Within WC, ordered Pb$_2$HgSeTe$_{0.5}$S$_{1.5}$ (space group C2) is found to have an average electron effective mass of 0.27 m₀.
Within vdW-DF2, HfPdGe (space group F-43m) is found to have a lowest optical phonon frequency at Γ (imaginary shown as negative) of 146.0 cm^-1.
hcp Ru (space group P63/mmc) (+1% uniaxial strain along [1-100]) was studied in MS-PBEl, where its mean density of states in a window of roughly ±0.2 eV centred on E$_F$ equals 0.764 states/eV per atom, its average band velocity magnitude at E$_F$ equals 6.693 10⁵ m/s, its energy relative to the unstrained structure equals 2.113 meV atom⁻¹ and its uniaxial stress σ (positive in tension) equals 5.360 GPa.
Within PET-OMat-S (machine-learned potential), YNiGa (space group P63/mmc) is found to have an isotropic shear modulus μ (Hill approximation) of 31.21 GPa, a VRH-averaged elastic modulus E of 83.70 GPa, an elastic stiffness constant C$_{11}$ of 149.8 GPa, an elastic stiffness constant C$_{12}$ of 94.53 GPa, an elastic stiffness constant C$_{13}$ of 61.56 GPa and an elastic stiffness constant C$_{33}$ of 94.72 GPa.
Within r2SCAN+D3(BJ)-ATM, BaAu2SiS3Se (space group P1) is found to have a theoretical E$_g$ of 1.3 eV.
Within DFT-HSE06, ScZrRuCo (space group P4mm) is found to have a mean density of states in a window of roughly ±0.2 eV centred on E$_F$ of 0.304 states/eV per atom, an average band velocity magnitude at E$_F$ of 4.308 10⁵ m/s, an isotropic shear modulus μ (Hill approximation) of 81.90 GPa, a VRH-averaged elastic modulus E of 209.3 GPa, an elastic stiffness constant C$_{11}$ of 279.8 GPa and an elastic stiffness constant C$_{12}$ of 132.8 GPa.
Within DFT-r2SCAN, ordered Ba$_{0.8}$Ca$_{0.2}$Te (space group I4/mmm) (+2.4% equibiaxial strain in (110)) is found to have an average volume per atom of 44 Å3/atom.
Mg$_2$CdP$_2$ (space group P3m1) (lattice fixed to that of Mg$_2$ZnP$_2$) was studied in WC, where its theoretical smallest direct gap equals 1.352 eV.
Within DFT (LDA), LaCoNiP$_2$ (space group I-4m2) (+2% equibiaxial strain in (001)) is found to have a mean density of states in a window of roughly ±0.2 eV centred on E$_F$ of 1.050 states/eV per atom, a spin polarisation in the vicinity of the Fermi level of -17.19 % and a maximum local spin moment of 0.401 μB.
Within DFT-HSE06, Y$_4$AsBiSb$_2$ (space group Cmmm) is found to have an average volume per atom of 29 Å3/atom.
SiCN$_2$ (space group Pmn2$_1$) was studied in HISS, where its theoretical E$_g$ equals 3.5 eV.
Within DFT-r2SCAN, SrAgAsO$_4$ (space group Cmcm) is found to have a m$_h$* (harmonic average over directions) of 1.482 m₀.
Within DFT-r2SCAN, LaInO3 (space group P63/mmc) (at 16 GPa) is found to have a ΔV/V of -8.876 %.
Within SevenNet-0 (machine-learned potential), Ti$_2$ZnSi (space group P4/mmm) is found to have a compression modulus of 127 GPa.
AlCs2Cl5 (space group #107) was studied in PET-OMAD-S (machine-learned potential), where its isotropic shear modulus μ (Hill approximation) equals 5.22 GPa, its VRH-averaged elastic modulus E equals 13.54 GPa, its elastic stiffness constant C$_{11}$ equals 16.09 GPa, its elastic stiffness constant C$_{12}$ equals 6.99 GPa, its elastic stiffness constant C$_{13}$ equals 9.19 GPa and its elastic stiffness constant C$_{33}$ equals 17.58 GPa.
Ga$_4$NPAs$_2$ (space group I-4) was studied in DFT (LDA), where its theoretical E$_g$ equals 0.4 eV.
Y$_2$MnFe$_3$Al$_4$C$_2$ (space group Fmmm) was studied in PBEsol+DMFT, where its maximum PM-phase persistent d-shell moment equals 0.573 μB, its max. instantaneous d moment equals 1.958 μB and its mass enhancement factor equals 1.439.
Sn$_2$TiO$_4$ (space group P4$_2$/mbc) was studied in DFT-r2SCAN, where its theoretical smallest direct gap equals 1.276 eV. In the lab, it shows a band gap of 1.5 eV (powder, surface photovoltage spectroscopy).
Hf$_4$PtRh (space group P4/mmm) was studied in SOGGA, where its mean density of states in a window of roughly ±0.2 eV centred on E$_F$ equals 0.670 states/eV per atom.
Within DFT-HSE06, Cs3BrI2 (space group P-3m1) is found to have a formation energy per atom of -1.8 eV per atom.
Within DFT-PBEsol, ordered CdBr$_{1.5}$Cl$_{1.5}$ (space group C2) (0.5 GPa) (remark: doubtful) is found to have a unit-cell edge length b of 6.445 Å.
Within DFT-HSE06, C15 NbCo$_2$ (+1% equibiaxial strain in (001)) is found to have a mean density of states in a window of roughly ±0.2 eV centred on E$_F$ of 0.905 states/eV per atom, an energy relative to the unstrained structure of 3.119 meV atom⁻¹ and an average in-plane normal stress (+ tensile, − compressive) of 4.106 GPa.
Within DFT-HSE06, hcp Al (space group P63/mmc) (-0.8% uniaxial strain along [0001]) is found to have a lowest optical phonon frequency at Γ (imaginary shown as negative) of 146.9 cm^-1.
ZnNbPt$_2$ (space group P4/mmm) (lattice fixed to that of MgNbPt$_2$) was studied in DFT-HSE06, where its mean density of states in a window of roughly ±0.2 eV centred on E$_F$ equals 0.266 states/eV per atom.